DFT results

ordered ZnSiAs1.5P0.5 [C2] / DFT-PBEsol / ρ_calc 4.444 g/cm3 / mean nearest-neighbour distance 2.326 Å / unit cell dimension a 12.10 Å / b 5.544 Å / cell parameter along the c axis 5.523 Å / β angle of the conventional unit cell 116.8 deg
Bi2Ba4S [I4/mmm] / r2SCAN+SOC / mean atomic volume 45.0 Å³/atom
BeGeN2 [Pna21] / HISS / calculated min. direct gap 6.040 eV; vs measured: BeGeN2 (Pmc21): band gap = 4.9 eV (powder, diffuse reflectance)
Ti2FeCoSb2 [I-42d], neutral C interstitial, 24-atom cell / DFT (r2SCAN) / DOS within ~0.4 eV of E_F 0.258 states/eV per atom / M_tot per cell 0.000 Bohr magnetons / max. atomic spin moment m_s 0.272 Bohr magnetons
CaCuPtGe2 [I-4m2], neutral Ge vacancy, 25-atom cell, from the pure elements / hybrid DFT (HSE06) (remark: doubtful: it includes the strain energy of another functional's geometry) / ΔE_f 1.45 eV
CuTaGe2 [P4/nmm], neutral V_Ta, 32-atom cell, from the pure elements / DFT-PBEsol / ΔE_f 1.65 eV
Al3Pd4Y [R-3m], neutral Pd_Y, 32-atom cell / HISS / DOS within ~0.4 eV of E_F 0.294 states/eV per atom
Ga3NiRh2Hf3 [P-62m], (10-10) surface plane, 6.1 Å film / r2SCAN+rVV10 / calculated bandgap energy 0.00 eV
ordered W0.5Mo0.5STe [R3m], Sb_Mo, 1 in 4 / rVV10 (remark: doubtful: the moment doesn't fit the electron count, so bands are partly filled on this k-mesh) / calculated largest eigenvalue gap in the neighborhood of the Fermi level 0.215 eV / calculated gap between the highest occupied and lowest unoccupied levels 0.000 eV
Ba3MgO [Pm-3m] / AM05 / DOS within ~0.4 eV of E_F 0.938 states/eV per atom
Sn2Rh2Cu [Pmma], neutral V_Rh (10-fold site), 30-atom cell / DFT (r2SCAN) / average outward relaxation of the first-neighbor shell around the defect -0.044 Å / greatest distance moved by any host atom 0.116 Å
Ga3PAs2 [Pm], neutral As vacancy (site 1 of 4), 24-atom cell, from the pure elements / hybrid DFT (HSE06) (remark: doubtful: it includes the strain energy of another functional's geometry) / ΔE_f 3.54 eV